DFT results

Crystal & Symmetry & System & Method & Volume [Å³/atom] & experimental value \\
\hline
AmI3 & P63/m & - & r²SCAN & 40 & - \\
AlB2-type B2Mg & - & - & PET-OMat-S (machine-learned potential) & 10 & volume 9.68 Å³/atom (diffraction) \\
ZrO2 & P42/nmc & - & PBEsol+SOC & 11 & volume 11.16 Å³/atom (diffraction) \\
Al2CdTi & P4/mmm, No. 123 & - & MACE-MPA-0 (machine-learned potential) & 17 & - \\
GeSc2Te & R-3m, No. 166 & - & GGA-PBEsol & 22 & - \\
BaSr3In4As2P2 & Cm & 2 + 2 superlattice & r²SCAN & 31 & - \\
CuHf2PdTi2 & Cmmm, No. 65 & m/n superlattice, m = 1, n = 1 & MACE-MPA-0 (machine-learned potential) & 18 & - \\
BaPt2CuAgAu & Pma2 & 2 + 2 superlattice & r2SCAN+rVV10 & 20 & - \\
LaTaO4 & P2/c & - & MACE-MPA-0 (machine-learned potential) & 14 & LaTaO4 (Cmc21): volume 13.72 Å³/atom (diffraction) \\
wurtzite MgSe & P63mc & - & PET-OMat-S (machine-learned potential) & 27 & - \\
Al2VZn & I-4m2, No. 119 & - & r²SCAN & 14 & - \\
Cs2NiRhS4 & P2/m, No. 10 & m/n superlattice, m = 3, n = 3 & HISS & 22 & - \\
Br2Cl2LiTl & P2_1/m, No. 11 & m/n superlattice, m = 2, n = 2 & HSE06+D3(BJ) & 25 & - \\
BMoW & P4/nbm, No. 125 & m/n superlattice, m = 2, n = 2 & r2SCAN+SOC & 12 & - \\
GeRu & Pm-3m, No. 221 & - & HSE & 13 & - \\
TaNbWAl & P4mm & 1 + 1 superlattice & PET-MAD-S 1.6 (machine-learned potential) & 17 & - \\